First-principles data

DFT-PBE predicts that CaSnO2 (P4mm) has a calculated band gap of 1.48 eV.
DFT-PBEsol predicts that ordered LaAl1.5In0.5 (Pmm2) (under biaxial strain of -1% in the (001) plane) has a mean density of states in a window of roughly ±0.2 eV centred on E_F of 0.530 states/eV per atom, a strain energy per atom of 2.127 meV per atom and an average in-plane stress (tensile positive) of -1.397 GPa.
DFT (r2SCAN) predicts that Pb2HfTiO6 (Fm-3m) (-1% biaxial strain in the (001) plane) has an average volume per atom of 12.9 Å3/atom.
PET-MAD-S 1.6 (machine-learned potential) gives WMo2 (P-3m1) (under biaxial strain of +0.5% in the (0001) plane) a strain energy per atom of 0.924 meV per atom and an average in-plane stress (tensile positive) of 1.868 GPa.
DFT (LDA) predicts that a sheet of ordered W0.5Mo0.5Te2 has an IP of 5.07 eV.
DFT-PBE gives a sheet of NbS2 (remark: without LO-TO splitting) a highest phonon wavenumber at q = 0 (without LO–TO splitting) of 393 cm^-1.
Stillinger-Weber (force field) gives wurtzite GaN (P6_3mc) (under biaxial strain of +3% in the (0001) plane) an average volume per atom of 11.9 Å3/atom. Measurements on unstrained GaN (P63mc) find a volume of 11.52 Å³/atom (diffraction).
DFT-PBE predicts that a sheet of ZrS2 (uniaxial Δa/a_0 = -0.75%, with a the shortest lattice vector) (remark: without LO-TO splitting) has a highest phonon wavenumber at q = 0 (without LO–TO splitting) of 336 cm^-1.